Calculated properties

SnGeBiSb$_3$Te$_8$ in Pm | LDA (remark: doubtful: it includes the strain energy of another functional's geometry) | ΔH$_f$: 0.0 eV per atom
Hf2SnS6 in C2/m, sheet, 1 layer | SevenNet-0+D3(BJ) (machine-learned potential) | ΔH$_f$: -1.2 eV per atom
SnSi$_4$Ge$_5$ in I$\bar{4}$ | rSCAN (remark: doubtful: it includes the strain energy of another functional's geometry) | ΔH$_f$: 0.0 eV per atom
WSiC$_2$ in P3m1 | r²SCAN+rVV10 | ΔH$_f$: 0.2 eV per atom
Ta$_2$AsP in Pc | GGA-PBEsol | ΔH$_f$: -0.8 eV per atom
HfZr$_2$N$_3$ in P$\bar{3}$m1 | RPBE (remark: doubtful: it includes the strain energy of another functional's geometry) | ΔH$_f$: -1.6 eV per atom
LaH3O3 in P63/m | WC (remark: doubtful: it includes the strain energy of another functional's geometry) | ΔH$_f$: -2.1 eV per atom; vs experiment: formation enthalpy -1410 kJ/mol (298.15 K)
WSSe in P3m1 | GGA-PBE (remark: doubtful: it includes the strain energy of another functional's geometry) | ΔH$_f$: -0.7 eV per atom
GaAl2P2As in P3m1 | MACE-MPA-0 (machine-learned potential) | ΔH$_f$: -0.5 eV per atom
Cu$_2$WP$_2$Cl$_2$ in Fmm2 | PBE+D3(BJ) | ΔH$_f$: 0.0 eV per atom
RbKNiF$_6$ in F$\bar{4}$3m | LDA | ΔH$_f$: -2.4 eV per atom
Sc$_3$In$_2$AlN$_6$ in C2/m | PET-MAD-S 1.6 (machine-learned potential) | ΔH$_f$: -1.3 eV per atom
Sc$_3$AlInN$_5$ in Imm2 | GGA-PBEsol | ΔH$_f$: -1.4 eV per atom
Pt$_4$Al$_2$P$_3$I$_3$ in P3m1 | GGA-PBEsol | ΔH$_f$: -0.4 eV per atom
TiNbMn2Fe2 in Cmc21 | PET-OMat-S (machine-learned potential) | ΔH$_f$: -0.2 eV per atom
SnPbGe$_2$Se$_4$ in P4/mmm | LDA | ΔH$_f$: -0.3 eV per atom
Nb$_2$O$_5$ in Pbam | revPBE (remark: doubtful: it includes the strain energy of another functional's geometry) | ΔH$_f$: -2.6 eV per atom; vs experiment: Nb2O5 (phase not stated): formation enthalpy -454 kcal/mol (298 K)
AlGaZnO$_4$ in Imma | r²SCAN | ΔH$_f$: -2.4 eV per atom
PbCl2-type BaF$_2$ | GGA-PBEsol (remark: doubtful: it includes the strain energy of another functional's geometry) | ΔH$_f$: -4.0 eV per atom; vs experiment: BaF2 (Fm-3m): formation enthalpy -287.9 kcal/mol (298 K)
BaSb$_2$O$_6$ in P$\bar{3}$1m | revPBE | ΔH$_f$: -1.8 eV per atom
Na$_4$BaS$_2$I$_2$ in P4/mmm | SCAN (remark: doubtful: it includes the strain energy of another functional's geometry) | ΔH$_f$: -1.5 eV per atom
ZrSi$_3$O$_8$ in P2/m | LDA (remark: doubtful: it includes the strain energy of another functional's geometry) | ΔH$_f$: -3.1 eV per atom
Ga8Te4Se3S in P3m1 | PBE+D3(BJ) | ΔH$_f$: -0.4 eV per atom
HfZrSi$_2$O$_8$ in I$\bar{4}$ | r²SCAN | ΔH$_f$: -3.4 eV per atom
NiCuAl$_2$ in P4/mmm | MACE-MPA-0 (machine-learned potential) | ΔH$_f$: -0.4 eV per atom
Ti2WSi3Ge3 in C2 | r²SCAN | ΔH$_f$: -0.3 eV per atom
Al$_7$AsSb$_6$ in R3m | r²SCAN | ΔH$_f$: -0.3 eV per atom
lautite (CuAsS) | GGA-PBEsol | ΔH$_f$: -0.2 eV per atom; vs experiment: formation enthalpy -64.11 kJ/mol (298 K, EMF with Cu+ solid electrolyte)
Hf$_2$ZrSnO$_8$ in Pmmm | LDA (remark: doubtful: it includes the strain energy of another functional's geometry) | ΔH$_f$: -3.4 eV per atom
NbWSn$_2$S$_8$ in Cm, 2D form, number of layers: 1 | optB86b-vdW (remark: doubtful: it includes the strain energy of another functional's geometry) | ΔH$_f$: -0.5 eV per atom
ZrWTe$_8$ in P422 | GGA-PBE (remark: doubtful: it includes the strain energy of another functional's geometry) | ΔH$_f$: -0.2 eV per atom
Li$_2$CS$_2$O in Cc | GGA-PBE (remark: doubtful: it includes the strain energy of another functional's geometry) | ΔH$_f$: -0.9 eV per atom